Computed values

gray tin (Sn) by DFT-PBE => density of states within about 0.2 eV of the Fermi level 0.083 states/eV per atom, shear modulus (Hill average) 20.57 GPa, Young's modulus (Hill average) 51.88 GPa, elastic constant C11 55.45 GPa, elastic constant C12 26.55 GPa, elastic constant C44 26.07 GPa; vs observed: C11 = 69 GPa (gray tin, 300 K), C12 = 29.3 GPa (gray tin), C44 = 36.2 GPa (inelastic neutron scattering); Sn (I41/amd): shear modulus = 20.8 GPa; Sn (β (tetragonal), I41/amd): Young's modulus = 44 GPa
PtS2 in P63/mmc, No. 194 by r²SCAN+D3(BJ) => density of states within about 0.2 eV of the Fermi level 0.606 states/eV per atom, energy relative to the octahedral (1T) structure 620.5 meV/atom
ordered Ti0.5Hf0.5Si2 in F222, No. 22, on the lattice of TiTaSi4 by DFT-PBE => density of states within about 0.2 eV of the Fermi level 0.331 states/eV per atom
NaTiAs in P4/nmm, No. 129 by revPBE => density of states within about 0.2 eV of the Fermi level 0.900 states/eV per atom
Ge2SbGaTe5 in P3m1, No. 156 by MS2 => density of states within about 0.2 eV of the Fermi level 0.285 states/eV per atom
AlB2-type MoB2, on the lattice of TaB2 by LAK => density of states within about 0.2 eV of the Fermi level 0.516 states/eV per atom, mean Fermi velocity 6.304 10⁵ m/s
TaReSe4 in P-6m2, No. 187 by DFT-PBE => density of states within about 0.2 eV of the Fermi level 0.772 states/eV per atom
W2MoC3Si3 in I4mm, No. 107 by optB88-vdW => density of states within about 0.2 eV of the Fermi level 0.392 states/eV per atom
NiW in Pmm2, No. 25, -1.5% biaxial strain in the (001) plane by DFT (LDA) => density of states within about 0.2 eV of the Fermi level 0.906 states/eV per atom
Ta2VC3 in Immm, No. 71, +2.4% biaxial strain in the (001) plane, other dimensions held by DFT-PBE => density of states within about 0.2 eV of the Fermi level 0.486 states/eV per atom, energy relative to the unstrained cell 25.98 meV/atom, mean in-plane stress, positive in tension 16.27 GPa
NbWC2 in Pmm2, No. 25 by AM05 => density of states within about 0.2 eV of the Fermi level 0.629 states/eV per atom, mean Fermi velocity 3.614 10⁵ m/s
TaRe2 in I4/mmm, No. 139 by DFT-PBE => density of states within about 0.2 eV of the Fermi level 0.670 states/eV per atom, mean Fermi velocity 6.348 10⁵ m/s, shear modulus (Hill average) 143.8 GPa, Young's modulus (Hill average) 373.4 GPa, elastic constant C11 483.6 GPa, elastic constant C12 225.7 GPa
Sn2Pb3Si3 in P3m1 by DFT-r2SCAN => density of states within about 0.2 eV of the Fermi level 0.103 states/eV per atom
NbSSe in R3m by optB88-vdW => density of states within about 0.2 eV of the Fermi level 0.982 states/eV per atom, mean Fermi velocity 2.078 10⁵ m/s
TiCo2Hg in Fm-3m, on the lattice of TiCo2Sn by DFT-r2SCAN (remark: doubtful) => density of states within about 0.2 eV of the Fermi level 0.967 states/eV per atom, mean Fermi velocity 3.061 10⁵ m/s, spin polarisation near the Fermi level -39.11 %, shear modulus (Hill average) 63.75 GPa, Young's modulus (Hill average) 167.9 GPa, elastic constant C11 199.3 GPa
layered perovskite Sr2MoO4 in I4/mmm, No. 139 by DFT-PBE => density of states within about 0.2 eV of the Fermi level 0.366 states/eV per atom